DFT results

## ZrNi2Si2 (space group I4/mmm)
r²SCAN results
cell volume per atom: 13.6 A^3/atom
expt.: volume 13.61 Å³/atom (diffraction)

## In3Rh (space group P4_2/mnm), at 2 GPa
r²SCAN results
ΔV/V: -2.165 %

## GaCuBeSe3 (space group Cc), +1% biaxial strain in the (001) plane, other dimensions held
GLLB-SC results
theoretical bandgap energy: 1.97 eV

## Hf2BiAs (space group R-3m)
r²SCAN+rVV10 results
DOS within ~0.2 eV of E_F: 0.393 states/eV per atom
mean Fermi speed: 4.363 10⁵ m/s

## pyrochlore lanthanum stannate, +0.75% shear strain between [001] and [110]
HSE06 results
theoretical direct band gap: 4.483 eV
elastic strain energy: 0.205 meV per atom
shear stress component: 0.671 GPa
expt.: unstrained La2Sn2O7 (pyrochlore, Fd-3m): band gap 4.3 eV

## VAu3 (space group I4/mmm)
PBEsol results
remark: not the ground state
E_form: 0.03 eV atom⁻¹

## PtFe6Ni7 (space group P4/mmm), at 6 GPa
r²SCAN results
a-axis lattice constant: 2.527 Å
length of lattice vector c: 24.54 Å
density: 9.974 g/cm3
average nearest-neighbor distance ⟨d_NN⟩: 2.485 Å
minimum first-shell distance around Fe: 2.480 Å
distance from Fe to its farthest first-shell neighbor: 2.527 Å

## C9H7N3OTe (space group P-1)
HSE06+D3 results
theoretical bandgap energy: 2.54 eV

## InS (space group Pnnm), +1.5% uniaxial strain along [100]
HSE06 results
distance from In to its farthest first-shell neighbor: 2.805 Å
mean lateral strain ε_lat: -0.156 %

## NiVNb2 (space group Ama2), +1.6% uniaxial strain along [010]
PET-MAD-S 1.6 (machine-learned potential) results
cell volume per atom: 15.1 A^3/atom

## NiSi2P3 (space group Cc)
MACE-MPA-0 (machine-learned potential) results
bulk modulus B_0: 98 GPa

## PbZr4C2Se (space group P-6m2)
MACE-MPA-0 (machine-learned potential) results
remark: without LO-TO splitting
highest-frequency Γ mode without LO–TO splitting: 454 cm^-1

## C9H5N (space group P-1), at 2 GPa
r²SCAN+D3(BJ) results
cell volume per atom: 9.5 A^3/atom
expt.: C9H5N (P-1) at ambient pressure: volume 11.57 Å³/atom (173 K, diffraction)

## PbBaGe2O6 (space group Fm-3m), on the lattice of SrPbGe2O6
MACE-MPA-0 (machine-learned potential) results
longitudinal acoustic velocity (polycrystalline average): 6.454 km s⁻¹
polycrystalline transverse sound velocity: 3.645 km s⁻¹
Debye temperature from elastic constants: 530.6 K

## PtCo3Pd3Mn (space group P4mm)
PET-OMat-S (machine-learned potential) results
cell volume per atom: 13.6 A^3/atom

## ZrNbSe2Te2 (space group P3m1)
rVV10 results
DOS within ~0.2 eV of E_F: 0.615 states/eV per atom